Within PBE, TiSi₂O₆ in I4/mmm is found to have a volumetric mass density of 1.60 g/cm3, an energy relative to the most stable decomposition products of 22 meV/atom and a cohesive energy of 6.54 eV per atom.
Within r2SCAN, quadruple perovskite Cr₄Cu₃CaO₁₂ is found to have a volumetric mass density of 5.57 g/cm3, an energy relative to the most stable decomposition products of 27 meV/atom, a cohesive energy of 4.99 eV per atom and a N(EF) of 0.58 per eV per atom.
Within r2SCAN, Lu₄Ca₃Sr₂O₁₁ in C2/m is found to have a volume of 14.1 Å³/atom.
Within r2SCAN+U, TlSr2MnO5 in Ima2 is found to have a maximum on-site magnetic moment of 3.15 Bohr magnetons, a magnetization of 0.00 T and an energy of the lowest non-ferromagnetic order relative to the ferromagnetic state of -77 meV per magnetic atom.
Within r2SCAN, VTaHfB₆ in P6₃/mmc is found to have a formation energy from the elements of -0.81 eV per atom.
RbVF3 in P63/mmc was studied in PBE, where its formation energy from the elements equals -2.60 eV per atom.
OsTaSb in F4̄3m was studied in r2SCAN, where its formation energy from the elements equals -0.34 eV per atom.
K2AgAuCl6 in C2/m was studied in r2SCAN+rVV10, where its formation energy from the elements equals -1.29 eV per atom.
Cs2InCl5 in Cmcm was studied in r2SCAN+rVV10, where its calculated band gap Eg equals 3.44 eV.
Within r2SCAN+rVV10, MgAlPSe in Pmn21 is found to have a formation energy from the elements of -1.02 eV per atom.
Within r2SCAN, Cr₃GdGe₂ in P6/mmm is found to have a B0 of 87 GPa.
IrMn in Pnma was studied in r2SCAN, where its formation energy from the elements equals -0.35 eV per atom.
InBa₂KS₄ in Ama2 was studied in r2SCAN, where its formation energy from the elements equals -1.73 eV per atom.
Within r2SCAN, AgHgSBr in P2/m is found to have a magnetic moment of 0.00 μ_B/atom.
Within r2SCAN+U+rVV10, Mo₂W₃Cl₁₅ in C2/m is found to have a maximum on-site magnetic moment of 2.14 Bohr magnetons and a magnetization of 0.00 T.
LiNbO3-type lead nickelate was studied in a Pourbaix diagram (r2SCAN+U, with tabulated energies of ions and oxides), where its worst-case fractional loss of atoms except O and H by dissolution or volatilisation at pH 14 for potentials from 0.6 to 1.5 V equals 100 % and its Pilling–Bedworth ratio for the O-containing solids formed at the material's least stable point from 0.6 to 1.5 V at pH 14 equals 0.0.